Computed values

| Compound | Symmetry | Case | expt. | Method | Remark | Result |
|---|---|---|---|---|---|---|
| W4SiTe8 | F-43m, no. 216 | - | - | r2SCAN+rVV10 | - | modulus of rigidity (G) 49 GPa; Young's modulus of elasticity 121 GPa |
| lithium cadmium tin antimonide (Li5Cd4SnSb3) | P-42m, no. 111 | gap: HSE06, wavelength: 365, period: 100, width: 30, height: 150 | - | r2SCAN with the gap of HSE06, with independent particles | - | index of refraction of the film at 365 nm 3.89; film k at 365 nm 2.79 |
| calcium indium nitride (CaIn3N4) | P-43m, no. 215 | - | - | r2SCAN+rVV10 | the magnetic order is undecided | magnetization M 0.12 μB/atom |
| gold oxide (AuO) | I41/a, no. 88 | - | - | r²SCAN | - | formation energy from the elements -0.08 eV atom⁻¹ |
| BeZr2BN | R-3m, no. 166 | - | - | r²SCAN | - | formation energy from the elements -1.20 eV atom⁻¹ |
| C-type Lu2Si2O7 | - | - | - | r²SCAN | - | Debye-averaged speed of sound 3.69 km/s; longitudinal sound velocity along the fastest direction 7.39 km/s; minimum acoustic velocity v_min over all propagation directions 2.60 km/s; polycrystalline acoustic impedance 39.8 MRayl; Cahill minimum thermal conductivity κ_min at room temperature 1.13 W/mK |
| PtGeS | Pca21, no. 29 | - | - | r2SCAN+D4 | - | formation energy from the elements -0.69 eV atom⁻¹ |
| In2SiO5 | Pnnm, no. 58 | - | - | HSE | - | atomic volume 14.3 Å³/atom |
| Nd2CuO4-type PdLa2O4 | - | - | - | r2SCAN, for the best-conducting or the mean polarisation | - | interband onset energy (interband ε₂ = 1, best-conducting or average polarisation) 1.23 eV; lowest plasmon energy for the most conductive or the average polarisation 0.94 eV |
| lanthanum molybdenum oxide (LaMoO4) | C2/c, no. 15 | - | - | Boltzmann equation in r2SCAN+U | without scattering by spins | κ_L,max/κ_L,min at room temperature from the r²SCAN+U phonon BTE 1.35; minimum over directions of the lattice thermal conductivity κ_l at room temperature from Boltzmann transport using r2SCAN with a Hubbard U correction 2.58 W/mK; isotropically averaged lattice contribution to the thermal conductivity at room temperature (DFT+U, r2SCAN functional) 3.06 W/mK |
| La3V2O8(AsO4) | C2/c | - | - | r²SCAN | - | volumetric mass density 5.40 g/cc; cohesive energy 6.27 eV atom⁻¹ |
| tantalum molybdenum oxide (Ta2MoO8) | Cmm2, no. 35 | - | - | HSE | - | calculated energy gap 2.82 eV |
| thallium zirconium selenide (Tl4Zr3Se8) | R-3m, no. 166 | - | - | HSE | - | calculated smallest direct gap 0.13 eV |
| yttrium ruthenium beryllium boride (YRuBe2B2) | Pbam, no. 55 | - | - | HSE | - | calculated energy gap 0.00 eV |
| BeCP2 | I-42d, no. 122 | temperature: 300 | - | HSE | - | HSE06 κ_ph(300 K) along the crystallographic c axis from the Peierls–Boltzmann equation 187.09 W/mK |
| NaTi2Cl9 | P63/m | temperature: 300 | - | r2SCAN+U+rVV10 | - | largest eigenvalue of κ_lat (r2SCAN+U, phonon BTE, T = 300 K) 0.83 W/mK; r2SCAN+U BTE mean phonon thermal conductivity at room temperature neglecting phonon-isotope scattering 0.64 W/mK; four-phonon contribution to the total scattering rate of heat-carrying phonons at room temperature (BTE, r2SCAN+U) 23.7 %; MFP above which phonons contribute half of κ_L at room temperature from the Boltzmann transport equation with r²SCAN+U 3.8 nm; r2SCAN+U phonon thermal conductivity in the a direction at room temperature from Boltzmann transport theory 0.54 W/mK; r2SCAN+U phonon thermal conductivity in the b direction at room temperature from the Boltzmann transport equation 0.54 W/mK |
| CaLu2O4 | P2/m | - | CaLu2O4 (Pnma): volume 13.29 Å³/atom (diffraction) | HSE | - | atomic volume 15.1 Å³/atom |
| AlFeMn4K2O12 | C2/m, no. 12 | - | - | r2SCAN+U | the magnetic order is undecided | magnetization M 0.35 μB/atom |
| titanium vanadium oxide (TiV2O6) | Pmn21, no. 31 | - | - | r2SCAN+U | - | modulus of rigidity (G) 106 GPa; Young's modulus of elasticity 272 GPa |
| cesium platinum selenide (Cs2PtSe12) | P213, no. 198 | - | - | r2SCAN+rVV10 | - | atomic volume 33.1 Å³/atom |
| strontium zinc antimonide (SrZn2Sb2) | Pnma, no. 62 | temperature: 300, bands: hse06, carriers: holes, doping: 19 | - | phonons at Γ and the response to a field (r2SCAN+rVV10) | - | ε_s (AMSET input) 25.6; effective energy of the polar optical phonons 16 meV |
| GdFeNi2 | Cm | - | - | r²SCAN | - | atomic volume 14.9 Å³/atom |
| cesium yttrium bismuth telluride (CsY4BiTe4) | R-3m, no. 166 | - | - | r²SCAN | - | volumetric mass density 5.96 g/cc; formation energy ΔE_cp relative to the most competing phases 11 meV atom⁻¹; cohesive energy 4.36 eV atom⁻¹; DOS at the Fermi level 0.36 per eV per atom |
| indium sulfide (InS) | I4/m, no. 87 | temperature: 300 | - | Boltzmann equation in PET-MAD, on a structure that the potential relaxed and DFT didn't | - | mean lattice thermal conductivity κ_L at room temperature (BTE, machine learning potential) 5.39 W/mK; κ_ph at room temperature along the most thermally conductive direction, from the BTE using a machine learning potential (MLP) 10.59 W/mK; MLIP-BTE phonon thermal conductivity at room temperature, minimised over all directions 2.79 W/mK; MLIP-based Boltzmann-transport lattice thermal conductivity anisotropy (highest/lowest direction) at room temperature 3.80; average lattice thermal conductivity without isotope scattering at room temperature from the Boltzmann transport equation with a machine-learned interatomic potential 5.40 W/mK; MLIP-predicted mean relative line width of the phonon modes at room temperature from the Peierls-Boltzmann equation 1.17 % |